DFT results

According to HSE, triclinic ordered MgSn0.75Ge0.25As2 [P1] ([001] axis strained uniaxially by +1%) has a volume per atom of 27.0 Å3/atom.
According to GGA-PBEsol, tetragonal Mn2Zn2N [P4/mmm] has a mass density of 6.946 g/cm³, a mean nearest-neighbour (NN) spacing of 2.086 Å, a lattice parameter along the a axis of 4.128 Å, a c-axis lattice parameter of 3.572 Å and a mean distance d_avg of the 2 nearest atoms from the Zn site of 2.064 Å.
At the rev-vdW-DF2 level, monoclinic AgAuGa2O4 [C2] shows a volume per atom of 15.7 Å3/atom.
At the HSE level, triclinic W2Rh2CoAl5 [P1] (ordered P1 structure) shows a computed E_gap of 0.00 eV.
At the WC level, cubic HfPdNiGa [F-43m] (remark: doubtful: it includes the strain energy of another functional's geometry) shows a formation energy from the elements of -0.63 eV/atom.
At the rev-vdW-DF2 level, Sn4S4SeTe3 [P3m1] (+2% biaxial strain in the (0001) plane, other dimensions held) shows a near-Fermi-level density of states (DOS, window half-width ≈ 0.4 eV) of 0.357 states/eV per atom, an E_strain of 7.056 meV per atom and a mean biaxial stress (tension positive) of 2.036 GPa.
According to GGA-PBEsol, SrEuPd4Sn4 [P4mm] (remark: doubtful) has a near-Fermi-level density of states (DOS, window half-width ≈ 0.2 eV) of 0.996 states/eV per atom.
At the HSE level, orthorhombic Ba2Ca2ZnCu [Amm2] shows a near-Fermi-level density of states (DOS, window half-width ≈ 0.2 eV) of 0.730 states/eV per atom.
According to HSE06+D3, triclinic C10H16N2Se2 [P-1] (at 1 GPa) has a computed E_gap of 3.47 eV.
At the r²SCAN level, wolframite-type gallium tantalate (+2% equibiaxial strain in (010)) shows an electron band mass of 0.93 m_e.
According to PET-OMat-S (machine-learned potential), cubic Ag2HfSO6 [Fm-3m] (at 2.5 GPa) has a volume per atom of 10.7 Å3/atom.
At the PET-OMat-S (machine-learned potential) level, tetragonal Ti3Cu4 [I4/mmm] (+2.4% equibiaxial strain in (001)) shows an E_strain of 10.03 meV per atom and a mean biaxial stress (tension positive) of 4.721 GPa.
According to GW (G0W0 from HSE06), orthorhombic SbN2F5 [Immm] has a computed minimum direct band gap of 9.941 eV.
At the rVV10 level, C15H26O3S [P1] shows a volume per atom of 8.1 Å3/atom. When it is measured, the volume is 8.56 Å³/atom (293 K, diffraction).
According to rVV10, tetragonal C4H12Cl2CuN20 [P4nc] has a bulk modulus B_0 of 23 GPa.
At the optB88-vdW level, monoclinic Sr2SnS3 [C2/c] (remark: doubtful: it includes the strain energy of another functional's geometry) shows a formation energy from the elements of -1.81 eV/atom.
At the r²SCAN level, YGa3 [Pm-3m] shows a softest optical mode frequency at q = 0 (negative if unstable) of 76.65 cm-1.
According to HSE, trigonal Zn3SSe2 [P3m1] has an electron band mass of 0.16 m_e.
At the mBEEF level, orthorhombic ordered Mg0.75Hg0.25Se [Pmm2] (in the Cd3HgSe4 lattice) shows an electron band mass of 0.22 m_e.
At the sX-LDA level, trigonal HfTaNb [P3m1] shows a computed E_gap of 0.00 eV.
According to GGA-PBEsol, rhombohedral ordered InP0.2Sb0.8 [R3m] has a formation energy from the elements of -0.07 eV/atom.
At the LDA level, UIr3B2 [P6/mmm] shows a volume per atom of 13.0 Å3/atom. In the lab, UIr3B2 (P6/mmm) shows a volume of 13.24 Å³/atom (diffraction).
At the GGA-PBEsol level, Ag2FeSnS4 [Fmm2] shows a lattice parameter along the a axis of 7.759 Å, a unit cell dimension b of 7.760 Å, a c-axis lattice parameter of 11.59 Å, a mass density of 4.935 g/cm³, a mean nearest-neighbour (NN) spacing of 2.336 Å and a shortest center-to-vertex distance in the Fe coordination polyhedron of 2.248 Å. Measurements on Ag2FeSnS4 (hocartite, tetragonal, I-42m) find a density of 4.77 g/cm³.
At the GGA-PBEsol level, tetragonal Ba6Bi3Se2 [I4/mmm] shows a computed E_gap of 0.00 eV.
According to MS-B86bl, tetragonal Sc2PtGa [P4/mmm] has a formation energy from the elements of -0.96 eV/atom.
At the WC level, MnCu2Ga [Fm-3m] (started as I4/mmm) (remark: doubtful: it includes the strain energy of another functional's geometry) shows a total energy with respect to the Fm-3m structure of 1.47 meV per atom.
According to LAK, ZrMoN2 [P3m1] has a near-Fermi-level density of states (DOS, window half-width ≈ 0.4 eV) of 0.554 states/eV per atom.
According to GGA-PBEsol, hexagonal VZnGa [P63/mmc] (at 1.5 GPa) has a lattice parameter along the a axis of 4.174 Å, a c-axis lattice parameter of 5.438 Å, a mass density of 7.530 g/cm³, a mean nearest-neighbour (NN) spacing of 2.513 Å, a shortest center-to-vertex distance in the Zn coordination polyhedron of 2.410 Å and a distance from Zn to its farthest first-shell neighbor of 2.767 Å.
At the r²SCAN+rVV10 level, GeC [P3m1] (-3% biaxial strain in the (0001) plane) shows a lattice strain perpendicular to the (0001) planes of 0.354 %.
According to GGA-PBEsol, Bi6O8Te [R-3] has a median photon energy of the optical transitions of 4.158 eV.
At the r²SCAN+rVV10 level, monoclinic WTi3S7Te [Pm] shows a near-Fermi-level density of states (DOS, window half-width ≈ 0.4 eV) of 0.490 states/eV per atom.
At the PET-OMat-S+D3(BJ) (machine-learned potential) level, C17H10FN3O2 [P-1] (remark: doubtful: the cell isn't fully relaxed) shows a softest optical mode frequency at q = 0 (negative if unstable) of 34.58 cm-1.